Calculated properties

With PET-OMat-S (machine-learned potential), we obtain for HfGeO4 [I41/a] a cell volume per atom of 11 Å^3/atom. In the lab, it shows a volume of 10.34 Å³/atom (diffraction).
Calculations on ordered Ge0.5Si0.5O2 [P2] with DFT-r2SCAN yield a cell volume per atom of 13 Å^3/atom.